Simulation summary

At the r²SCAN+rVV10 level, HP3-SiS$_{2}$ shows a volume of 21.6 Å³ per atom. When it is measured, the volume is 21.34 Å³/atom (diffraction).
According to r²SCAN+U, rhombohedral GdCr$_{3}$B$_{4}$O$_{12}$ has a volume of 9.8 Å³ per atom.
At the DFT-r2SCAN level, ZnO in No. 216 shows a volume of 11.8 Å³ per atom. Experiment gives ZnO (P63mc) a volume of 11.90 Å³/atom (293 K, diffraction).
According to r²SCAN+rVV10, InAuSe$_{2}$ in No. 166 has a volume of 27.1 Å³ per atom.
At the r²SCAN+rVV10 level, Pb$_{3}$BaTe$_{4}$ in No. 65 shows a volume of 36.5 Å³ per atom.
At the DFT-r2SCAN level, SrLaO2Br in Cmcm shows a volume of 22.9 Å³ per atom.
According to DFT-r2SCAN, Li2Dy3Ga9 in Immm has a volume of 18.2 Å³ per atom.
At the r²SCAN+rVV10 level, Nb$_{6}$KSe$_{8}$ in No. 147 shows a volume of 20.6 Å³ per atom.
At the vdW-DF-cx level, HfTaSe in P4/nmm shows a volume of 19.2 Å³ per atom.
According to DFT-HSE06, Ho$_{2}$SeS$_{2}$ in No. 71 has a volume of 27.1 Å³ per atom.
At the DFT-r2SCAN level, SrLaO2(O2) in Cm shows a volume of 16.6 Å³ per atom.
At the DFT-r2SCAN level, perovskite VScO$_{3}$ shows a volume of 10.2 Å³ per atom.